Relaxed structures from a DFT study of Se on O's site in YOF (R-3m)

They can include metastable forms and reference structures, such as a clean host or a free molecule. Learned potentials proposed many of the starting structures, and made any amorphous part.

A periodic cell (F22O21SeY22), relaxed in r2SCAN with forces of up to 0.12 eV/Å left:
66
Lattice="7.5924 -6.5752 0 -7.5924 -2.1917 6.2998 -1.8981 -7.6711 -6.2998" pbc="T T T"
F 0.169 -8.987 -5.742
Y 3.49 -12.913 -4.566
Y 1.848 -9.797 -4.552
Se -1.907 -7.651 -4.457
O -0.015 -11.073 -3.983
O 3.743 -10.847 -3.985
O -1.903 -9.854 -2.34
O 5.689 -9.868 -2.281
O -5.674 -9.839 -2.292
O 1.821 -9.829 -2.318
O -3.856 -6.527 -2.302
O 0.027 -6.527 -2.308
O -0.013 -13.192 -2.245
Y -3.78 -10.974 -1.713
Y -0.026 -10.956 -1.725
Y 3.765 -10.922 -1.717
Y -5.688 -7.669 -1.736
Y -1.904 -7.658 -1.699
Y 1.891 -7.659 -1.718
Y 5.703 -7.685 -1.671
Y 0.005 -4.366 -1.739
F -5.573 -12.063 -0.759
F 1.874 -11.99 -0.682
F -1.899 -11.91 -0.721
F -3.757 -8.757 -0.697
F 3.664 -8.816 -0.744
F -0.041 -8.731 -0.684
F -1.941 -5.509 -0.698
F 1.914 -5.5 -0.669
F 0.026 -2.282 -0.67
F -7.509 -8.771 -0.6
F -1.887 -13.935 0.576
F 5.542 -8.016 0.56
F -5.56 -7.57 0.636
F -0.035 -4.551 0.648
F -3.785 -10.916 0.708
F 0.012 -10.913 0.698
F -1.895 -7.681 0.704
F 1.876 -7.702 0.692
F -3.791 -4.384 0.694
F 3.682 -4.279 0.651
Y -1.897 -12.006 1.745
Y -7.292 -8.53 1.715
Y -0.032 -2.546 1.701
Y -3.72 -8.771 1.765
Y 0.02 -8.784 1.779
Y 3.804 -8.791 1.75
Y -1.915 -5.566 1.778
Y 1.843 -5.56 1.764
Y -5.645 -5.401 1.75
O -5.629 -9.807 2.291
O -1.866 -9.844 2.327
O 1.908 -9.85 2.323
O -3.795 -6.583 2.32
O -0.007 -6.625 2.329
O 3.74 -6.576 2.269
O -7.529 -6.461 2.301
O -1.933 -3.421 2.343
O -3.769 -8.773 4.032
O -1.859 -5.554 4.045
O -5.662 -5.47 4.029
O 0.017 -8.786 4.08
Y -3.79 -6.58 4.579
Y 0.007 -6.604 4.638
Y -5.661 -3.293 4.62
F -1.958 -7.704 5.724

A periodic cell (F22O21SeY22, charge +2), relaxed in r2SCAN with forces of up to 0.20 eV/Å left:
66
Lattice="7.5924 -6.5752 0 -7.5924 -2.1917 6.2998 -1.8981 -7.6711 -6.2998" pbc="T T T"
F 0.066 -9.067 -5.691
Y 3.426 -12.878 -4.541
Y 1.814 -9.801 -4.518
Se -1.928 -7.636 -4.377
O 3.725 -10.835 -3.973
O 1.963 -7.639 -4.003
O -0.119 -11.092 -3.874
O -1.914 -8.943 -3.068
O -5.698 -9.864 -2.278
O 5.703 -9.873 -2.326
O 1.853 -9.838 -2.29
O -3.842 -6.511 -2.28
O 0.015 -6.537 -2.304
O 0.036 -13.248 -2.179
Y 0.034 -4.374 -1.789
Y -3.926 -11.044 -1.659
Y 0.139 -11.045 -1.664
Y 3.796 -10.884 -1.705
Y -5.648 -7.717 -1.735
Y 1.885 -7.667 -1.7
Y 5.678 -7.696 -1.697
Y -1.898 -7.429 -1.487
F -1.892 -11.6 -0.924
F -3.572 -8.879 -0.77
F 0.024 -2.294 -0.766
F -5.65 -12.068 -0.718
F 1.936 -12.004 -0.652
F -0.21 -8.859 -0.749
F 3.68 -8.797 -0.706
F 1.921 -5.526 -0.674
F -7.542 -8.838 -0.552
F -1.936 -5.371 -0.649
F -1.927 -14.035 0.61
F -5.476 -7.645 0.592
F -0.005 -4.622 0.622
F -1.971 -1.545 0.566
F -3.811 -10.972 0.71
F 0.032 -10.964 0.706
F 1.802 -7.729 0.668
F 3.603 -4.263 0.704
F -1.883 -7.619 0.754
F -3.746 -4.365 0.758
Y -0.015 -2.587 1.46
Y -7.235 -8.537 1.708
Y -1.896 -12.01 1.751
Y -3.711 -8.793 1.771
Y 0.022 -8.808 1.782
Y 3.826 -8.806 1.757
Y 1.824 -5.586 1.798
Y -5.61 -5.404 1.761
Y -1.91 -5.551 1.873
O -1.866 -9.86 2.303
O 1.915 -9.849 2.326
O -3.789 -6.605 2.345
O 3.742 -6.605 2.265
O -7.506 -6.488 2.266
O -0.013 -6.634 2.379
O -1.822 -3.408 2.435
O -3.783 -8.806 4.021
O -5.655 -5.487 4.021
O -0.005 -8.797 4.08
O -1.888 -5.584 4.136
Y 0.011 -6.652 4.631
Y -3.825 -6.633 4.602
Y -5.689 -3.309 4.598
F -1.981 -7.773 5.791

A periodic cell (F22O21SeY22, charge +4), relaxed in r2SCAN with forces of up to 0.19 eV/Å left:
66
Lattice="7.5924 -6.5752 0 -7.5924 -2.1917 6.2998 -1.8981 -7.6711 -6.2998" pbc="T T T"
F 0.004 -8.947 -5.69
Y 3.424 -12.982 -4.657
Y 1.815 -9.816 -4.526
O 3.697 -10.953 -4.048
Se -1.786 -7.517 -3.965
O -0.072 -11.014 -3.857
O 1.856 -7.607 -3.911
O -1.973 -8.959 -2.969
O -0.75 -6.573 -2.85
O 5.666 -9.901 -2.385
O -5.647 -9.879 -2.273
O 1.943 -9.886 -2.26
O 0.004 -13.19 -2.191
O -3.83 -6.575 -2.222
O 3.844 -6.643 -2.227
Y -0.026 -4.318 -1.886
Y -5.685 -7.701 -1.771
Y 3.826 -10.964 -1.734
Y 5.733 -7.69 -1.72
Y -3.93 -11.076 -1.641
Y 0.151 -11.03 -1.638
Y 2.047 -7.798 -1.637
Y -2.096 -7.518 -1.214
F 1.569 -5.696 -1.135
F -1.896 -11.679 -0.83
F -0.126 -8.663 -0.831
F -0.073 -2.315 -0.765
F -5.675 -12.095 -0.655
F -7.52 -8.805 -0.71
F 1.924 -12.031 -0.65
F -3.596 -8.98 -0.65
F 3.899 -8.77 -0.603
F -1.834 -5.426 -0.598
F -5.382 -7.669 0.542
F 0.112 -4.577 0.606
F 3.477 -4.435 0.618
F -1.816 -14.199 0.684
F 0.048 -10.87 0.68
F 1.865 -7.659 0.662
F -3.702 -4.38 0.728
F -3.856 -10.982 0.786
F -1.881 -7.68 0.922
F -1.675 -1.042 0.865
Y -7.178 -8.505 1.433
Y 0.054 -2.567 1.452
Y -1.915 -12.03 1.695
Y -5.582 -5.371 1.731
Y 0.056 -8.795 1.81
Y 3.891 -8.795 1.775
Y -3.726 -8.829 1.855
Y 1.814 -5.567 1.855
Y -1.908 -5.529 1.877
O -7.451 -6.504 2.187
O -1.846 -9.892 2.329
O 1.98 -9.81 2.304
O -3.807 -6.609 2.35
O 3.729 -6.605 2.293
O -0.019 -6.612 2.394
O -1.764 -3.367 2.396
O -5.7 -5.446 4.014
O 0.024 -8.795 4.073
O -1.928 -5.551 4.113
Y -3.869 -6.62 4.571
Y -0.026 -6.631 4.622
Y -5.661 -3.301 4.568
F -1.948 -7.684 5.705

A periodic cell (F22O21SeY22, charge -2), relaxed in r2SCAN with forces of up to 0.26 eV/Å left:
66
Lattice="7.5924 -6.5752 0 -7.5924 -2.1917 6.2998 -1.8981 -7.6711 -6.2998" pbc="T T T"
F 0.096 -9.192 -5.789
Y 3.547 -12.943 -4.614
Y 1.841 -9.855 -4.564
Se -1.779 -7.586 -4.468
O 1.972 -7.757 -4.084
O -0.021 -11.091 -3.959
O 3.707 -10.876 -3.966
O -1.898 -9.846 -2.358
O 5.663 -9.882 -2.29
O -5.669 -9.825 -2.309
O 1.823 -9.821 -2.308
O -3.846 -6.536 -2.323
O -0.009 -13.204 -2.246
O -0.068 -6.582 -2.192
Y -5.68 -7.656 -1.754
Y 1.905 -7.563 -1.788
Y 0.106 -4.395 -1.812
Y -3.776 -10.972 -1.73
Y -0.006 -10.932 -1.711
Y 3.759 -10.916 -1.715
Y -1.923 -7.659 -1.701
Y 5.73 -7.706 -1.688
F -1.866 -11.894 -0.751
F -5.532 -12.051 -0.746
F 1.873 -11.995 -0.703
F -3.77 -8.771 -0.714
F -0.05 -8.757 -0.672
F 3.687 -8.805 -0.725
F -1.981 -5.489 -0.662
F -0.057 -2.285 -0.686
F 1.931 -5.482 -0.611
F -7.485 -8.736 -0.534
F -2.176 -13.891 0.533
F 5.53 -7.872 0.6
F -5.499 -7.535 0.568
F 0.004 -4.514 0.627
F 3.698 -4.306 0.638
F -3.754 -10.911 0.674
F 0.016 -10.897 0.676
F -1.898 -7.686 0.69
F 1.881 -7.69 0.666
F -3.827 -4.358 0.692
Y -1.96 -11.972 1.747
Y 0.015 -8.794 1.747
Y 3.786 -8.788 1.72
Y -1.864 -5.523 1.74
Y 0.001 -2.491 1.68
Y -3.795 -8.705 1.817
Y -7.127 -8.444 1.849
Y 1.857 -5.561 1.763
Y -5.643 -5.481 1.819
O -7.663 -6.375 2.227
O -1.864 -9.82 2.321
O 1.902 -9.828 2.313
O 0.007 -6.623 2.306
O 3.746 -6.566 2.259
O -3.678 -6.498 2.27
O -1.926 -3.368 2.299
O -1.839 -5.515 4.017
O -3.684 -8.824 4.059
O 0.025 -8.754 4.073
O -5.654 -5.322 4.081
Y -3.878 -6.618 4.497
Y -0.016 -6.585 4.63
Y -5.661 -3.222 4.614
F -1.977 -7.704 5.66

A periodic cell (F22O21SeY22, charge -4), relaxed in r2SCAN with forces of up to 0.26 eV/Å left:
66
Lattice="7.5924 -6.5752 0 -7.5924 -2.1917 6.2998 -1.8981 -7.6711 -6.2998" pbc="T T T"
F 0.254 -8.931 -5.799
Y 3.537 -12.997 -4.623
Y 1.9 -9.83 -4.603
Se -1.817 -7.7 -4.446
O 0.126 -10.997 -4.063
O 1.992 -7.738 -4.057
O 3.75 -10.913 -3.996
O 5.678 -9.881 -2.277
O -5.691 -9.841 -2.317
O -1.916 -9.774 -2.262
O 1.842 -9.838 -2.329
O -3.845 -6.538 -2.324
O 0.082 -13.231 -2.204
O -0.083 -6.584 -2.21
Y -3.712 -11.062 -1.811
Y -0.076 -10.995 -1.801
Y -5.656 -7.695 -1.755
Y 1.899 -7.575 -1.788
Y 0.117 -4.406 -1.826
Y 3.744 -10.923 -1.716
Y -1.936 -7.651 -1.68
Y 5.759 -7.7 -1.674
F -5.522 -12.078 -0.761
F 3.665 -8.816 -0.753
F 1.878 -12.006 -0.706
F -1.896 -11.929 -0.67
F -3.798 -8.769 -0.685
F -0.021 -8.757 -0.68
F -2.004 -5.492 -0.655
F -7.49 -8.719 -0.565
F 1.918 -5.5 -0.606
F -0.011 -2.286 -0.614
F -1.999 -13.963 0.546
F -0.014 -4.56 0.53
F -0.004 -10.938 0.638
F 5.446 -7.827 0.567
F -5.532 -7.552 0.579
F 3.734 -4.33 0.601
F -3.756 -10.918 0.677
F -1.903 -7.704 0.682
F 1.876 -7.692 0.655
F -3.874 -4.355 0.652
Y -1.95 -12.001 1.74
Y 0.006 -8.854 1.72
Y 3.726 -8.763 1.708
Y -3.803 -8.689 1.819
Y -7.185 -8.485 1.824
Y -5.628 -5.513 1.806
Y -1.774 -5.498 1.802
Y 1.748 -5.492 1.832
Y -0.031 -2.668 1.805
O -7.658 -6.391 2.228
O -2.083 -3.332 2.246
O 1.881 -9.864 2.301
O -1.878 -9.847 2.321
O 0 -6.772 2.269
O 3.717 -6.552 2.269
O -3.667 -6.492 2.253
O -3.67 -8.835 4.068
O 0.025 -8.772 4.073
O -1.959 -5.622 4.062
O -5.664 -5.322 4.081
Y -3.904 -6.641 4.505
Y -0.01 -6.484 4.554
Y -5.666 -3.212 4.618
F -1.931 -7.71 5.677

A periodic cell (F22O21SeY22, charge -3, atomic moments summing to 0.6 μB), relaxed in r2SCAN with forces of up to 0.40 eV/Å left:
66
Lattice="7.5924 -6.5752 0 -7.5924 -2.1917 6.2998 -1.8981 -7.6711 -6.2998" pbc="T T T"
F 0.212 -9.005 -5.793
Y 3.537 -12.99 -4.619
Y 1.886 -9.846 -4.587
Se -1.82 -7.683 -4.447
O 1.991 -7.749 -4.061
O 0.089 -11.032 -4.023
O 3.74 -10.909 -3.989
O 5.676 -9.887 -2.283
O -5.688 -9.835 -2.308
O -1.901 -9.819 -2.297
O 1.84 -9.84 -2.317
O -3.85 -6.549 -2.325
O 0.024 -13.21 -2.227
O -0.075 -6.589 -2.205
Y -3.754 -11.017 -1.775
Y -0.029 -10.963 -1.758
Y -5.679 -7.676 -1.755
Y 1.906 -7.573 -1.788
Y 0.112 -4.406 -1.826
Y 3.757 -10.93 -1.721
Y -1.931 -7.661 -1.691
Y 5.745 -7.712 -1.681
F -5.527 -12.08 -0.765
F 1.875 -12.012 -0.706
F -1.89 -11.926 -0.716
F -3.786 -8.779 -0.705
F -0.027 -8.759 -0.678
F 3.675 -8.82 -0.746
F -2 -5.502 -0.662
F -7.507 -8.72 -0.56
F 1.93 -5.495 -0.613
F -0.028 -2.287 -0.624
F -2.052 -13.948 0.548
F -0.01 -4.555 0.548
F 0.002 -10.926 0.644
F 5.451 -7.813 0.577
F -5.518 -7.558 0.572
F 3.724 -4.328 0.612
F -3.76 -10.922 0.669
F -1.899 -7.699 0.682
F 1.876 -7.687 0.661
F -3.852 -4.361 0.665
Y -1.949 -11.999 1.738
Y 0.005 -8.833 1.732
Y 3.74 -8.774 1.712
Y -3.795 -8.7 1.819
Y -7.162 -8.48 1.833
Y -5.634 -5.504 1.808
Y -1.813 -5.507 1.774
Y 1.789 -5.524 1.8
Y -0.014 -2.622 1.761
O -7.654 -6.393 2.222
O 1.884 -9.854 2.302
O -1.874 -9.845 2.316
O 0 -6.719 2.291
O 3.713 -6.556 2.272
O -3.669 -6.497 2.254
O -2.035 -3.336 2.266
O -1.897 -5.569 4.036
O -3.671 -8.829 4.066
O 0.021 -8.775 4.074
O -5.661 -5.328 4.079
Y -3.883 -6.629 4.497
Y -0.016 -6.557 4.597
Y -5.668 -3.223 4.616
F -1.938 -7.695 5.662

A periodic cell (F22O21SeY22, charge -1, atomic moments summing to 0.6 μB), relaxed in r2SCAN with forces of up to 0.29 eV/Å left:
66
Lattice="7.5924 -6.5752 0 -7.5924 -2.1917 6.2998 -1.8981 -7.6711 -6.2998" pbc="T T T"
F 0.104 -9.17 -5.783
Y 3.54 -12.938 -4.605
Y 1.842 -9.841 -4.559
Se -1.799 -7.6 -4.461
O 1.977 -7.717 -4.055
O -0.014 -11.089 -3.961
O 3.712 -10.866 -3.97
O -1.898 -9.842 -2.353
O 5.666 -9.871 -2.293
O -5.674 -9.83 -2.306
O 1.823 -9.822 -2.307
O -3.839 -6.535 -2.319
O -0.01 -13.204 -2.245
O -0.025 -6.555 -2.233
Y -5.678 -7.659 -1.752
Y 1.901 -7.612 -1.755
Y 0.046 -4.371 -1.782
Y -3.774 -10.964 -1.732
Y -0.014 -10.943 -1.716
Y 3.76 -10.921 -1.72
Y -1.911 -7.655 -1.707
Y 5.712 -7.689 -1.686
F -5.546 -12.053 -0.758
F 1.876 -11.992 -0.699
F -1.875 -11.896 -0.743
F -3.762 -8.766 -0.71
F 3.686 -8.803 -0.735
F -0.043 -8.739 -0.677
F -1.955 -5.482 -0.68
F -0.053 -2.279 -0.688
F 1.929 -5.482 -0.649
F -7.492 -8.752 -0.542
F -2.124 -13.905 0.546
F 5.526 -7.88 0.593
F -5.509 -7.539 0.585
F -0.003 -4.521 0.632
F 3.697 -4.298 0.64
F -3.766 -10.912 0.683
F 0.017 -10.897 0.681
F -1.9 -7.676 0.69
F 1.884 -7.691 0.672
F -3.812 -4.365 0.69
Y -1.946 -11.982 1.739
Y 3.798 -8.781 1.73
Y -1.885 -5.533 1.748
Y 0.002 -2.501 1.686
Y 0.016 -8.783 1.755
Y -3.761 -8.729 1.784
Y -7.161 -8.457 1.813
Y 1.856 -5.558 1.759
Y -5.648 -5.436 1.783
O -1.87 -9.822 2.318
O 1.905 -9.834 2.311
O 0 -6.618 2.309
O 3.748 -6.564 2.264
O -3.726 -6.523 2.293
O -7.626 -6.387 2.254
O -1.923 -3.379 2.305
O -3.731 -8.794 4.033
O -1.848 -5.523 4.022
O 0.023 -8.765 4.069
O -5.666 -5.382 4.052
Y -3.83 -6.587 4.53
Y -0.005 -6.591 4.629
Y -5.663 -3.247 4.612
F -1.978 -7.701 5.662

A periodic cell (F22O21SeY22, charge +1, atomic moments summing to 0.8 μB), relaxed in r2SCAN with forces of up to 0.15 eV/Å left:
66
Lattice="7.5924 -6.5752 0 -7.5924 -2.1917 6.2998 -1.8981 -7.6711 -6.2998" pbc="T T T"
F 0.153 -8.92 -5.737
Y 3.48 -12.907 -4.573
Y 1.844 -9.787 -4.57
Se -1.914 -7.731 -4.323
O -0.038 -11.074 -4.002
O 3.733 -10.852 -3.993
O -1.907 -9.684 -2.447
O 5.694 -9.875 -2.299
O -5.667 -9.831 -2.298
O 1.816 -9.822 -2.332
O -3.821 -6.535 -2.299
O -0.011 -6.544 -2.308
O -0.01 -13.182 -2.247
Y -0.001 -10.943 -1.75
Y 0.017 -4.37 -1.766
Y -3.807 -10.955 -1.724
Y 3.763 -10.909 -1.723
Y -5.686 -7.659 -1.736
Y 1.891 -7.656 -1.714
Y 5.695 -7.689 -1.688
Y -1.905 -7.576 -1.526
F -5.585 -12.046 -0.753
F -1.899 -11.858 -0.76
F 1.884 -11.989 -0.718
F -3.742 -8.77 -0.668
F 3.673 -8.817 -0.746
F -0.049 -8.742 -0.655
F -1.957 -5.466 -0.659
F 1.905 -5.508 -0.7
F 0.032 -2.299 -0.669
F -7.527 -8.766 -0.6
F -1.887 -14.046 0.627
F 5.564 -7.998 0.556
F -5.564 -7.572 0.631
F -0.026 -4.612 0.623
F 3.672 -4.288 0.649
F -3.79 -10.928 0.709
F 0.02 -10.934 0.69
F -1.893 -7.668 0.729
F 1.887 -7.698 0.695
F -3.801 -4.378 0.704
Y -0.038 -2.616 1.588
Y -1.896 -12.009 1.739
Y 3.807 -8.786 1.737
Y -7.289 -8.541 1.698
Y -5.642 -5.402 1.742
Y -3.727 -8.78 1.778
Y 0.032 -8.801 1.788
Y -1.925 -5.572 1.81
Y 1.846 -5.577 1.765
O -1.864 -9.854 2.316
O -5.636 -9.799 2.298
O 1.918 -9.845 2.321
O -3.799 -6.592 2.325
O -0.01 -6.637 2.345
O 3.752 -6.568 2.276
O -7.526 -6.483 2.286
O -1.912 -3.425 2.337
O -3.764 -8.778 4.038
O -5.664 -5.466 4.021
O 0.017 -8.795 4.088
O -1.869 -5.544 4.065
Y -3.8 -6.584 4.583
Y 0.006 -6.608 4.625
Y -5.652 -3.291 4.603
F -1.929 -7.718 5.749

A periodic cell (F22O21SeY22, charge +3, atomic moments summing to 0.8 μB), relaxed in r2SCAN with forces of up to 0.22 eV/Å left:
66
Lattice="7.5924 -6.5752 0 -7.5924 -2.1917 6.2998 -1.8981 -7.6711 -6.2998" pbc="T T T"
F -0.067 -8.856 -5.57
Y 3.379 -12.858 -4.696
Y 1.767 -9.789 -4.513
Se -1.967 -7.56 -4.209
O 3.678 -10.844 -4.012
O 1.977 -7.646 -3.997
O -0.15 -11.068 -3.885
O -1.811 -8.908 -3.066
O 5.711 -9.899 -2.354
O -3.677 -6.574 -2.43
O -5.7 -9.852 -2.287
O 1.853 -9.848 -2.282
O 0.021 -6.564 -2.292
O 0.053 -13.251 -2.208
Y 3.816 -10.891 -1.755
Y -5.62 -7.719 -1.784
Y 0.04 -4.388 -1.813
Y 0.156 -11.075 -1.662
Y 1.91 -7.679 -1.698
Y 5.684 -7.71 -1.72
Y -3.95 -11.052 -1.63
Y -1.813 -7.451 -1.374
F -1.888 -11.697 -0.913
F -3.529 -8.878 -0.806
F 0.028 -2.298 -0.758
F 2.025 -12.078 -0.75
F -5.737 -12 -0.653
F -0.199 -8.895 -0.701
F 3.727 -8.816 -0.718
F 1.906 -5.53 -0.697
F -7.55 -8.788 -0.58
F -1.965 -5.39 -0.626
F 5.65 -8.013 0.588
F -5.45 -7.684 0.558
F -0.025 -4.611 0.612
F -2.001 -14.131 0.66
F -3.798 -10.962 0.697
F 0.077 -11.008 0.677
F 1.813 -7.727 0.666
F 3.539 -4.239 0.669
F -1.874 -7.629 0.819
F -3.755 -4.356 0.764
Y -0.052 -2.592 1.452
Y -1.895 -12.03 1.721
Y 3.823 -8.797 1.74
Y -7.208 -8.566 1.671
Y -5.612 -5.403 1.747
Y -3.7 -8.812 1.775
Y 0.033 -8.807 1.796
Y 1.801 -5.58 1.786
Y -1.933 -5.532 1.886
O 3.745 -6.576 2.235
O -7.5 -6.525 2.236
O -1.844 -9.89 2.291
O 1.917 -9.842 2.333
O -3.805 -6.612 2.332
O -0.029 -6.617 2.389
O -1.821 -3.376 2.445
O -3.777 -8.816 4.011
O -5.672 -5.47 4.002
O -0.01 -8.783 4.087
O -1.936 -5.557 4.146
Y -3.857 -6.636 4.57
Y 0.004 -6.622 4.626
Y -5.701 -3.288 4.59
F -2.005 -7.757 5.718

A periodic cell (F22O21SeY22, charge +6), relaxed in r2SCAN with forces of up to 0.20 eV/Å left:
66
Lattice="7.5924 -6.5752 0 -7.5924 -2.1917 6.2998 -1.8981 -7.6711 -6.2998" pbc="T T T"
F -0.323 -8.582 -5.345
Y 3.384 -12.917 -4.951
Y 1.78 -9.773 -4.491
O 3.652 -10.985 -4.043
O -0.079 -11 -3.892
O 1.83 -7.587 -3.902
Se -2.01 -7.464 -3.592
O -1.908 -8.986 -2.854
O -0.703 -6.721 -2.753
O -3.32 -6.822 -2.652
O 5.693 -9.912 -2.393
O -5.659 -9.865 -2.296
O 0.02 -13.216 -2.212
O 1.957 -9.867 -2.234
Y -0.008 -4.309 -1.871
Y 3.871 -10.881 -1.754
Y -5.697 -7.75 -1.809
Y 5.757 -7.695 -1.775
Y 0.211 -11.103 -1.667
Y -3.968 -11.058 -1.603
Y 2.079 -7.782 -1.624
F 1.562 -5.697 -1.096
F 2.186 -12.196 -0.936
F -1.878 -11.637 -0.855
Y -1.854 -7.672 -0.922
F -7.507 -8.789 -0.757
F -3.636 -8.842 -0.654
F -0.014 -8.733 -0.663
F -0.028 -2.282 -0.75
F 3.953 -8.775 -0.631
F -1.949 -5.545 -0.605
F -5.85 -11.939 -0.539
F -5.483 -7.655 0.546
F 3.439 -4.405 0.523
F 0.17 -10.982 0.624
F 0.023 -4.564 0.585
F -1.913 -14.284 0.688
F 1.94 -7.654 0.697
F -3.739 -4.357 0.709
F -3.859 -10.973 0.768
F -1.651 -0.958 0.909
F -1.867 -7.702 1.14
Y -7.26 -8.548 1.408
Y 0 -2.558 1.464
Y -1.903 -12.048 1.668
Y -5.601 -5.406 1.722
Y 0.106 -8.816 1.849
Y 3.878 -8.775 1.761
Y 1.809 -5.552 1.819
Y -3.772 -8.849 1.864
Y -1.941 -5.479 1.909
O -7.505 -6.564 2.205
O -1.82 -9.939 2.285
O 1.993 -9.831 2.326
O -3.829 -6.611 2.316
O 3.797 -6.51 2.284
O -0.02 -6.576 2.383
O -1.793 -3.321 2.417
O -3.749 -8.847 4.048
O -5.72 -5.446 3.983
O 0.031 -8.777 4.06
O -1.993 -5.498 4.15
Y -3.914 -6.628 4.506
Y -0.031 -6.604 4.583
Y -5.685 -3.289 4.551
F -1.965 -7.7 5.524

A periodic cell (F22O21SeY22, charge +5, atomic moments summing to 0.8 μB), relaxed in r2SCAN with forces of up to 0.17 eV/Å left:
66
Lattice="7.5924 -6.5752 0 -7.5924 -2.1917 6.2998 -1.8981 -7.6711 -6.2998" pbc="T T T"
F -0.115 -8.746 -5.569
Y 3.388 -12.95 -4.814
Y 1.792 -9.789 -4.509
O 3.672 -10.968 -4.066
O -0.081 -10.989 -3.868
O 1.829 -7.6 -3.892
Se -1.891 -7.479 -3.796
O -1.938 -8.948 -2.923
O -0.761 -6.611 -2.807
O 5.673 -9.917 -2.399
O -5.645 -9.867 -2.276
O -3.65 -6.658 -2.343
O 0.029 -13.191 -2.21
O 1.962 -9.895 -2.246
O 3.846 -6.652 -2.239
Y -0.013 -4.309 -1.889
Y 3.857 -10.968 -1.764
Y -5.653 -7.709 -1.807
Y 5.743 -7.697 -1.754
Y -3.953 -11.078 -1.612
Y 0.183 -11.065 -1.642
Y 2.075 -7.807 -1.618
F 1.555 -5.711 -1.161
Y -2.002 -7.566 -1.065
F -1.889 -11.712 -0.827
F -7.514 -8.769 -0.755
F -0.095 -8.686 -0.777
F -0.062 -2.3 -0.761
F 2.028 -12.105 -0.737
F -5.765 -12.037 -0.605
F -3.584 -8.958 -0.643
F 3.942 -8.771 -0.603
F -1.852 -5.452 -0.579
F -5.409 -7.703 0.531
F 0.107 -4.565 0.591
F 3.442 -4.428 0.57
F -1.87 -14.276 0.706
F 0.102 -10.904 0.659
F 1.882 -7.656 0.676
F -3.71 -4.371 0.728
F -3.869 -10.982 0.783
F -1.631 -0.98 0.908
F -1.875 -7.689 1.031
Y -7.213 -8.539 1.396
Y 0.03 -2.565 1.449
Y -1.912 -12.044 1.677
Y -5.593 -5.38 1.717
Y 0.075 -8.801 1.828
Y 3.885 -8.793 1.772
Y 1.808 -5.56 1.847
Y -3.75 -8.845 1.863
Y -1.927 -5.505 1.9
O -7.468 -6.543 2.173
O -1.836 -9.921 2.307
O 1.987 -9.813 2.316
O -3.826 -6.613 2.33
O 3.756 -6.573 2.268
O -0.023 -6.591 2.398
O -1.765 -3.344 2.411
O -5.715 -5.436 3.996
O 0.025 -8.783 4.068
O -1.967 -5.531 4.132
Y -3.901 -6.624 4.535
Y -0.025 -6.612 4.606
Y -5.67 -3.286 4.565
F -1.966 -7.692 5.617

A periodic cell (F22O21SeY22, charge +6), relaxed in r2SCAN with forces of up to 0.21 eV/Å left:
66
Lattice="7.5924 -6.5752 0 -7.5924 -2.1917 6.2998 -1.8981 -7.6711 -6.2998" pbc="T T T"
F 1.948 -11.841 -5.632
F -0.249 -8.463 -5.381
Y 3.583 -13.21 -5.041
Y 1.599 -9.63 -4.61
Y -1.981 -9.933 -4.542
O -0.081 -10.913 -4.075
O 1.734 -7.442 -3.851
O 4.608 -11.71 -3.618
O -2.473 -7.662 -3.494
Se -1.626 -6.158 -3.33
O 0.003 -13.078 -2.363
O 2.06 -9.891 -2.445
O -1.906 -10.024 -2.259
O -5.588 -9.727 -2.339
O 5.751 -9.791 -2.25
O 3.842 -6.611 -2.198
Y 1.84 -14.155 -1.866
Y -3.852 -11.062 -1.751
Y 0.058 -10.98 -1.767
O -1.264 -6.024 -1.682
Y 0.137 -4.06 -1.666
Y 3.834 -10.829 -1.585
Y 2.08 -7.734 -1.633
F -3.757 -6.642 -1.471
Y -2.105 -8.183 -1.241
F -7.467 -8.679 -0.921
F 0.048 -8.616 -0.856
F 1.749 -5.506 -0.86
F 1.89 -11.92 -0.726
F -5.766 -11.787 -0.585
F 3.821 -8.791 -0.627
F 0.129 -2.073 -0.642
F -1.943 -12.15 -0.547
F -3.723 -9.299 -0.303
F -1.823 -14.699 0.543
F -5.415 -7.566 0.477
F 0.037 -10.85 0.64
F 5.767 -7.642 0.644
F -3.592 -4.498 0.605
F -0.152 -4.377 0.588
F 1.951 -7.593 0.674
F -1.89 -7.596 0.821
Y -7.196 -8.501 1.213
F -3.851 -11.435 1.347
Y -1.718 -11.872 1.722
Y 0.105 -8.691 1.742
Y 3.86 -8.717 1.742
Y -5.568 -5.38 1.685
Y 1.829 -5.42 1.673
Y -1.896 -5.491 1.833
Y -3.76 -8.756 1.91
O 2.013 -9.806 2.222
O 3.833 -6.434 2.226
O -1.814 -9.787 2.277
O -7.475 -6.57 2.284
O -3.816 -6.591 2.343
O 0.028 -6.509 2.274
O -1.917 -3.302 2.309
O 0.078 -8.716 3.956
O -1.942 -5.497 4.024
O -5.618 -5.338 3.971
Y -1.78 -9.808 4.53
Y -3.842 -6.548 4.534
Y 0.009 -6.527 4.503
Y -5.622 -3.178 4.469
F -1.926 -7.636 5.426
